Calculated properties

compound  symmetry  case  theory  remark  result  experiment
RuNi2Si6  P-3m1  -  revPBE  -  DOS near EF (about ±0.2 eV) 0.251 states/eV per atom  -
titanium orthosilicate  P2  -1.5% axial strain in the [001] direction  SevenNet-l3i5 (machine-learned potential)  without LO-TO splitting  maximum zone-center phonon frequency (no LO-TO splitting) 1102 cm^-1  -
Cs₂LiBiBr₆  Fm3̄m  -  PBEsol  -  a-axis lattice constant 11.05 Å; D_calc 4.725 g/cm^3; avg. NN distance rNN 2.951 Å; shortest Cs–neighbor distance in the first coordination shell 3.909 Å; d_max from Cs to its first coordination shell 3.909 Å  -
Pb₅C₃Ge₂  P3m1  1.5 GPa  rev-vdW-DF2  -  volume change -2.760 %  -
ZnIn2Se4  Aem2  -1.2% biaxial strain in the (001) plane  PET-MAD-S 1.6 (machine-learned potential)  -  E(ε) − E(0) 1.337 meV atom⁻¹; mean in-plane stress σ∥ (positive = tensile) -0.658 GPa  -
Pt5Pd2NiSi8  Pm  +2.4% uniaxial strain along [010]  PBE  -  V/N 15.0 Å³ per atom  -
carbon  -  2D sheet, in-plane εxx = εyy = +1.2%  TPSS  -  E(ε) − E(0) 8.955 meV atom⁻¹; mean normal membrane stress (tension positive) 4.702 N/m  -
Ruddlesden–Popper LiLaTiO₄  -  -2.25% (001) biaxial strain  PET-OMAD-S (machine-learned potential)  doubtful: it relaxed to a cell whose proportions differ from the given one's by over 8%  E(ε) − E(0) 10.56 meV atom⁻¹; mean in-plane stress σ∥ (positive = tensile) -6.992 GPa  -
HfZrO4  I41/a  -  r²SCAN  -  calculated Eg 4.84 eV  -
GeSiO₄  P2  fixed SnSiO₄ cell  PBEsol  -  reciprocal of the direction-averaged inverse hole effective mass 3.485 m_e  -
CuSnO2  P4mm  +3% uniaxial strain along [100]  LDA  -  DOS near EF (about ±0.2 eV) 0.415 states/eV per atom; mean Fermi speed 3.518 10⁵ m/s; uniaxial tensile stress (negative in compression) 3.937 GPa  -
Pb₃HfZr₂O₉  P3m1  -  r²SCAN  -  a-axis lattice constant 5.878 Å; c-axis length 7.303 Å; D_calc 8.559 g/cm^3; avg. NN distance rNN 2.112 Å  -
YScAlN₃  P3m1  -  optB88-vdW  -  frequency of the lowest Γ-point optical mode (negative values denote imaginary frequencies) 139.6 cm^-1  -
InSc3N4  P-6m2  +1.5% shear strain between [11-20] and [0001]  r2SCAN+D3(BJ)  -  calculated minimum direct band gap 1.746 eV  -
Sr₂TiCrO₆  P4/mmm  -0.75% (001) biaxial strain  PET-OMat-S (machine-learned potential)  -  E(ε) − E(0) 1.135 meV atom⁻¹; mean in-plane stress σ∥ (positive = tensile) -2.095 GPa  -
Al2Si2O7  C2/c  -  HSE06@PBE  -  calculated Eg 7.09 eV  -
ZrPdSi₂  Pmc2₁  -  PW91  -  DOS near EF (about ±0.2 eV) 0.530 states/eV per atom  -
AgTe  F4̄3m  -  LDA  -  V/N 28.9 Å³ per atom  AgTe (Pnma): volume 25.74 Å³/atom (diffraction)
RuFe  Pm3̄m  -  r²SCAN  -  DOS near EF (about ±0.2 eV) 1.072 states/eV per atom; mean Fermi speed 3.121 10⁵ m/s; spin polarization P close to the Fermi level 69.63 %; max. atomic spin moment ms 3.191 Bohr magnetons  -
Sc₄SiOCl₄  -  2D sheet  PBEsol  -  DOS near EF (about ±0.2 eV) 0.304 states/eV per atom  -
hcp magnesium  P6₃/mmc  +2% biaxial strain parallel to (0001), zero out-of-plane strain  PET-OMAD-S (machine-learned potential)  without LO-TO splitting  maximum zone-center phonon frequency (no LO-TO splitting) 241 cm^-1  unstrained Mg (hcp, P63/mmc): highest zone-centre phonon 7.23 THz, or 241 cm⁻¹ (290 K, Γ3+ mode, from force-constant fit to measured phonon data)
Ti₆AlSiC₄  P6̄m2  +3% (0001) biaxial strain  MACE-MPA-0 (machine-learned potential)  -  V/N 12.9 Å³ per atom  -
Mo₃NbS₄Se₄  P3m1  -  MACE-MPA-0 (machine-learned potential)  doubtful: it includes the strain energy of another functional's geometry  formation energy -0.77 eV atom⁻¹  -
HfZrTi₂O₈  Pm  +1% axial strain in the [001] direction  MACE-MPA-0+D3(BJ) (machine-learned potential)  -  V/N 19.2 Å³ per atom  -
InGaSe₂  P6₃mc  -  PBE+D3(BJ)  -  effective mass of electrons 0.08 m_e  -
K₂Co₃SnF₁₂  R3̄m  -  PBE+U  -  max. atomic spin moment ms 2.790 Bohr magnetons  -
Pb₂BiNbO₆  P4/mmm  2 GPa  MACE-MPA-0 (machine-learned potential)  -  V/N 15.4 Å³ per atom  -
In2ScAlO6  P4/mmm  -  PBE  -  V/N 11.8 Å³ per atom  -
PbSnS₃  R3m  -  PET-OMat-S (machine-learned potential)  -  formation energy -0.35 eV atom⁻¹  -
MgCuO₂  P6̄m2  -1% (0001) biaxial strain  r²SCAN  -  a-axis lattice constant 3.470 Å; c-axis length 4.101 Å; D_calc 4.653 g/cm^3; out-of-plane strain normal to (0001) 0.782 %  -
gallium arsenide  -  -3% axial strain in the [001] direction  PBE  -  E(ε) − E(0) 4.893 meV atom⁻¹; uniaxial tensile stress (negative in compression) -2.103 GPa  -
La₂ScTa  Pmm2  -  vdW-DF-cx  -  V/N 25.6 Å³ per atom  -